Computed values

- ZrTi2InC (P4/mmm): r2SCAN modulus of rigidity 86.3 GPa, Young's modulus 216 GPa, Poisson ratio (ν) 0.25, ρ 6.29 g/cm³, bulk modulus 146 GPa, universal elastic anisotropy (A_U) 0.42
- Ca2SnBi2 (P63/mmc): r2SCAN+rVV10 modulus of rigidity 12.0 GPa, Young's modulus 32.7 GPa, Poisson ratio (ν) 0.36, ρ 6.40 g/cm³, bulk modulus 34.7 GPa, universal elastic anisotropy (A_U) 0.70
- Cu2MgSiS4 (Pmn21): r2SCAN modulus of rigidity 31.2 GPa, Young's modulus 82.9 GPa, Poisson ratio (ν) 0.33, ρ 3.43 g/cm³, bulk modulus 79.8 GPa, universal elastic anisotropy (A_U) 0.18; vs observed: density 3.392 g/cm³ (orthorhombic, from X-ray cell)
- Mg3RuO6 (R-3): r2SCAN modulus of rigidity 62.5 GPa, Young's modulus 164 GPa, Poisson ratio (ν) 0.31, ρ 4.20 g/cm³, bulk modulus 142 GPa, universal elastic anisotropy (A_U) 0.62
- Fe13Ir3 (P4/mmm): r2SCAN modulus of rigidity 92.6 GPa, Young's modulus 242 GPa, Poisson ratio (ν) 0.30, ρ 10.9 g/cm³, bulk modulus 206 GPa, universal elastic anisotropy (A_U) 0.50
- Au8In2Ge (Immm): r2SCAN modulus of rigidity 14.2 GPa, Young's modulus 40.9 GPa, Poisson ratio (ν) 0.44, ρ 14.9 g/cm³, bulk modulus 114 GPa, universal elastic anisotropy (A_U) 1.9
- HfZr3Rh4 (P4/mmm): r2SCAN modulus of rigidity 19.9 GPa, Young's modulus 57.5 GPa, Poisson ratio (ν) 0.45, ρ 10.2 g/cm³, bulk modulus 178 GPa, universal elastic anisotropy (A_U) 9.7
- Ba2SrZr2O7 (I4/mmm): r2SCAN modulus of rigidity 70.3 GPa, Young's modulus 179 GPa, Poisson ratio (ν) 0.27, ρ 5.76 g/cm³, bulk modulus 131 GPa, universal elastic anisotropy (A_U) 0.33
- Ba2InO4 (I4/mmm): r2SCAN modulus of rigidity 42.7 GPa, Young's modulus 111 GPa, Poisson ratio (ν) 0.31, ρ 6.35 g/cm³, bulk modulus 96.2 GPa, universal elastic anisotropy (A_U) 0.37
- BaMg8Ag4 (I4/mmm): r2SCAN modulus of rigidity 15.4 GPa, Young's modulus 41.8 GPa, Poisson ratio (ν) 0.35, ρ 4.41 g/cm³, bulk modulus 48.0 GPa, universal elastic anisotropy (A_U) 2.8
- CoInSb (F-43m): r2SCAN modulus of rigidity 40.8 GPa, Young's modulus 104 GPa, Poisson ratio (ν) 0.27, ρ 8.37 g/cm³, bulk modulus 75.2 GPa, universal elastic anisotropy (A_U) 0.18
- Nd2Si2O7 (P21/c): r2SCAN modulus of rigidity 51.5 GPa, Young's modulus 134 GPa, Poisson ratio (ν) 0.30, ρ 5.55 g/cm³, bulk modulus 107 GPa, universal elastic anisotropy (A_U) 1.9; vs observed: density 5.04 g/cm³ (type G (pseudo-orthorhombic, P21/n), powder, X-ray density); Nd2Si2O7 (type A, P41): Young's modulus 153 GPa (ceramic, 300 K, nanoindentation)
- ordered Hf2.5Ti0.5Ru2 (P4/mmm): r2SCAN modulus of rigidity 91.4 GPa, Young's modulus 233 GPa, Poisson ratio (ν) 0.27, ρ 12.8 g/cm³, bulk modulus 170 GPa, universal elastic anisotropy (A_U) 0.21
- Ta4NiGa (I422): r2SCAN modulus of rigidity 89.5 GPa, Young's modulus 236 GPa, Poisson ratio (ν) 0.32, ρ 14.6 g/cm³, bulk modulus 215 GPa, universal elastic anisotropy (A_U) 0.14
- Ba3Sn (P63/m): r2SCAN modulus of rigidity 6.8 GPa, Young's modulus 16.9 GPa, Poisson ratio (ν) 0.25, ρ 4.79 g/cm³, bulk modulus 8.2 GPa, universal elastic anisotropy (A_U) 3.9
- Ca6Cu3N5 (P42mc): r2SCAN modulus of rigidity 35.3 GPa, Young's modulus 92.3 GPa, Poisson ratio (ν) 0.31, ρ 3.60 g/cm³, bulk modulus 79.8 GPa, universal elastic anisotropy (A_U) 0.65
- Sr2LaInSe5 (Cmc21): r2SCAN+rVV10 modulus of rigidity 21.1 GPa, Young's modulus 53.9 GPa, Poisson ratio (ν) 0.28, ρ 5.33 g/cm³, bulk modulus 38.7 GPa, universal elastic anisotropy (A_U) 1.1
- V2Co3Si (P63/mmc): r2SCAN modulus of rigidity 112 GPa, Young's modulus 278 GPa, Poisson ratio (ν) 0.24, ρ 7.33 g/cm³, bulk modulus 174 GPa, universal elastic anisotropy (A_U) 0.12
- Ba2PtAs2 (C2/m): r2SCAN+rVV10 modulus of rigidity 28.4 GPa, Young's modulus 72.6 GPa, Poisson ratio (ν) 0.28, ρ 7.21 g/cm³, bulk modulus 54.6 GPa, universal elastic anisotropy (A_U) 0.21
- Y2Pt3CuGa4 (P-4m2): r2SCAN modulus of rigidity 24.9 GPa, Young's modulus 70.2 GPa, Poisson ratio (ν) 0.41, ρ 10.1 g/cm³, bulk modulus 129 GPa, universal elastic anisotropy (A_U) 1.2
- CaYPd2 (P4/mmm): r2SCAN modulus of rigidity 29.9 GPa, Young's modulus 78.3 GPa, Poisson ratio (ν) 0.31, ρ 6.55 g/cm³, bulk modulus 68.7 GPa, universal elastic anisotropy (A_U) 0.10
- Hf4CAs2N (P-3m1): r2SCAN modulus of rigidity 122 GPa, Young's modulus 299 GPa, Poisson ratio (ν) 0.23, ρ 11.9 g/cm³, bulk modulus 184 GPa, universal elastic anisotropy (A_U) 0.25
- Fe5Co6Zn (Immm): r2SCAN modulus of rigidity 116 GPa, Young's modulus 293 GPa, Poisson ratio (ν) 0.26, ρ 8.49 g/cm³, bulk modulus 208 GPa, universal elastic anisotropy (A_U) 0.60
- Y3Ni7Si2 (R-3m): r2SCAN modulus of rigidity 62.0 GPa, Young's modulus 162 GPa, Poisson ratio (ν) 0.31, ρ 7.02 g/cm³, bulk modulus 140 GPa, universal elastic anisotropy (A_U) 0.28
- Tm2Ni3B6 (Cmmm): r2SCAN modulus of rigidity 151 GPa, Young's modulus 364 GPa, Poisson ratio (ν) 0.20, ρ 8.59 g/cm³, bulk modulus 203 GPa, universal elastic anisotropy (A_U) 0.06
- CaFeSi2 (P21/m): r2SCAN modulus of rigidity 64.6 GPa, Young's modulus 155 GPa, Poisson ratio (ν) 0.20, ρ 3.68 g/cm³, bulk modulus 86.3 GPa, universal elastic anisotropy (A_U) 0.56
- SrLa2Ta2N6 (I4/mmm): r2SCAN modulus of rigidity 78.5 GPa, Young's modulus 199 GPa, Poisson ratio (ν) 0.26, ρ 7.95 g/cm³, bulk modulus 138 GPa, universal elastic anisotropy (A_U) 0.59
- KBa2P5O15 (Pc): r2SCAN modulus of rigidity 20.2 GPa, Young's modulus 52.2 GPa, Poisson ratio (ν) 0.29, ρ 3.43 g/cm³, bulk modulus 41.7 GPa, universal elastic anisotropy (A_U) 0.47
- Nd3Si2O8Cl (C2/c): r2SCAN modulus of rigidity 52.8 GPa, Young's modulus 138 GPa, Poisson ratio (ν) 0.31, ρ 5.49 g/cm³, bulk modulus 115 GPa, universal elastic anisotropy (A_U) 0.24
- MgIr4Zn2Ge (P4/mmm): r2SCAN modulus of rigidity 105 GPa, Young's modulus 272 GPa, Poisson ratio (ν) 0.29, ρ 15 g/cm³, bulk modulus 218 GPa, universal elastic anisotropy (A_U) 0.08
- LaScP2 (R-3m): r2SCAN modulus of rigidity 53.2 GPa, Young's modulus 132 GPa, Poisson ratio (ν) 0.24, ρ 4.41 g/cm³, bulk modulus 85.9 GPa, universal elastic anisotropy (A_U) 0.41
- Cu3AsSe4 (I-42m): r2SCAN modulus of rigidity 26.3 GPa, Young's modulus 70.1 GPa, Poisson ratio (ν) 0.33, ρ 5.64 g/cm³, bulk modulus 68.6 GPa, universal elastic anisotropy (A_U) 0.75; vs observed: shear modulus 25.2 GPa (298 K, ultrasound), Young's modulus 70 GPa (298 K), density 5.61 g/cm³